DFT results

Crystal, Symmetry, System, measured, Functional, Remark, Result
CdHgS2, -, "slab model of the (100) surface, parent-cubic {110} orientation, thickness of about 10 Å, with replacement of the outermost sulfur by tellurium", -, GGA-PBEsol, -, EA 4.30 eV
monoclinic TlInF3, "C2/m, No. 12", -, -, PET-MAD-S 1.6 (machine-learned potential), -, formation energy per atom -2.31 eV per atom
TiNbAl6, C2/m, "(010) surface, 3.8 Å film", -, GGA-PBEsol, -, γ_surf 2.06 J m-2
monoclinic InGa5Se5S, "Cm, No. 8", -, -, PET-MAD-S 1.6+D3(BJ) (machine-learned potential), -, V/N 24.7 A^3/atom
tetragonal Rh4Ni5, "I4/mmm, No. 139", -, -, r²SCAN, -, DOS near E_F (about ±0.2 eV) 0.936 states/eV per atom; spin polarisation in the vicinity of the Fermi level -28.28 %; largest on-site spin moment 0.912 μ_B
Mg3Y2Lu2Co2, P2/m, -, -, optB88-vdW, doubtful: it includes the strain energy of another functional's geometry, mixing energy relative to Mg3Y4Co2 and Mg3Lu4Co2 in the P2/m structure 9.343 meV/atom
orthorhombic ZnGaNO, "Pmc2_1, No. 26", "neutral gallium-on-zinc antisite defect, calculated in a cell of 32 atoms", -, HSE, -, calculated largest gap near E_F 2.372 eV; calculated occupied-unoccupied gap 0.000 eV
LiTl2GaF6, P-3m1, "(11-20) surface, 8.8 Å film", -, HSEsol, doubtful: it includes the strain energy of another functional's geometry, γ_surf 0.08 J m-2
Cu8In3Sn, Cm, -, -, LDA, -, DOS near E_F (about ±0.4 eV) 0.234 states/eV per atom
orthorhombic AlBNP, "Pmc2_1, No. 26", "germanium incorporated on the boron sublattice, 1 in every 8 substituted", -, LDA, doubtful: it includes the strain energy of another functional's geometry, substitution energy 2.06 eV
cubic Mn2CoAl, "F-43m, No. 216", "cadmium incorporated on the aluminum sublattice, 1 in every 8 substituted", -, HSE, -, calculated occupied-unoccupied gap 0.000 eV
α-Zn3P2, -, "vanadium incorporated on the zinc sublattice (site 3 of 3), 1 in every 24 substituted", -, GGA-PBEsol, -, substitution energy 0.68 eV
B-V2O5, -, "ruthenium incorporated on the vanadium sublattice, 1 in every 8 substituted", -, GGA-PBEsol, -, cell spin magnetic moment 3 μ_B
cubic Sr4As2Te, "Fd-3m, No. 227", -, -, WC, -, formation energy per atom -1.23 eV per atom
tetragonal Pd4GeSe8, "I-4m2, No. 119", -, -, GGA-PBEsol, -, DOS near E_F (about ±0.4 eV) 0.524 states/eV per atom
tetragonal WPtCu(100) surface, "P4/nmm, No. 129", film thickness 4.1 Å, -, BEEF-vdW, -, E_vac − E_F 4.77 eV
tetragonal Sc2Rh4Ag2B, "I4/mmm, No. 139", -, -, BEEF-vdW, -, V/N 15.4 A^3/atom
orthorhombic Hf3Pd4Bi2Sb2, "Fmm2, No. 42", "neutral hafnium self-interstitial, 33-atom simulation cell, with respect to the elemental phases", -, AM05, doubtful: it includes the strain energy of another functional's geometry, formation enthalpy 0.52 eV
cubic Cs2SiF6, "Fm-3m, No. 225", -, volume 19.52 Å³/atom (diffraction), LDA, -, V/N 17.8 A^3/atom
cubic BaZrO3, "Pm-3m, No. 221", "palladium incorporated on the zirconium sublattice, 1 in every 8 substituted", "undoped BaZrO3 (cubic perovskite, Pm-3m): band gap 5.3 eV", HSE, -, calculated largest gap near E_F 2.793 eV; calculated occupied-unoccupied gap 2.793 eV
InAlAsSb, R3m, "Sn substituting for Sb (next to 1 Al and 3 In), 1 in 8", -, r²SCAN, "doubtful: the moment doesn't fit the electron count, so bands are partly filled on this k-mesh", cell spin magnetic moment 0.556 μ_B; largest on-site spin moment 0.089 μ_B
tetragonal Ta3MnRu2(110) surface, "P4/mmm, No. 123", film thickness 8.6 Å, -, HSE, -, E_vac − E_F 4.72 eV
orthorhombic Ba4HfZrO8, "Cmmm, No. 65", -, -, SevenNet-l3i5 (machine-learned potential), -, V/N 17.3 A^3/atom
delafossite CuGaO2, R-3m, "P substituting for Cu, 14.3% P", -, r2SCAN+D3(BJ), -, cell spin magnetic moment 1.938 μ_B; largest on-site spin moment 0.335 μ_B